Simulation summary

Formula & Space group & System & Theory & Remark & Result & measured \\
\hline
GeTaCSn & Pmm2 & - & AM05 & - & density of states within about 0.2 eV of the Fermi energy 0.499 states/eV per atom; mean Fermi velocity ⟨v$_{F}$⟩ 4.774 10⁵ m/s & - \\
thortveitite-type indium disilicate & - & (001)-plane biaxial strain: +2% & PBEsol & - & lattice parameter a 6.766 Å; lattice parameter b 8.832 Å; c lattice constant 4.642 Å; density 4.896 g/cm³; ⟨d$_{NN}$⟩ 1.729 Å; min. Si–1NN distance 1.625 Å & In2Si2O7 (C2/m): a = 6.626, b = 8.604, c = 4.707 Å (single crystal, 300 K, single-crystal X-ray diffraction, on the paper's own axes); unstrained In2Si2O7 (C2/m): density = 5112 kg/m³ \\
TiPN3 & Amm2 & - & r2SCAN & doubtful: it includes the strain energy of another functional's geometry & E$_{form}$ -0.93 eV per atom & - \\
Hg$_{5}$CdS$_{6}$ & C2 & - & PET-OMat-S (machine-learned potential) & without LO-TO splitting & maximum zone-center phonon frequency (no LO-TO splitting) 339 cm^-1 & - \\